Calculated properties

Formula  Space group  Case  Functional  Phonon contribution to the basal-plane electrical resistivity at room temperature [micro-ohm cm]  c-axis electron-phonon resistivity at room temperature [micro-ohm cm]  Electron-phonon interaction constant lambda  Electronic MFP λ_e (T = 300 K) [nm]  experiment
B11 TiAg  P4/nmm  -1.5% biaxial strain in the (001) plane  DFT-PBEsol  12.82  25.00  0.278  13.77  -
B2 cobalt monoaluminide  -  [001] axis strained uniaxially by -2%  DFT-PBEsol  3.828  4.031  0.067  62.34  unstrained CoAl (Pm-3m): resistivity = 14 μΩ cm (295 K); unstrained CoAl (Pm-3m): resistivity = 16.6 μΩ cm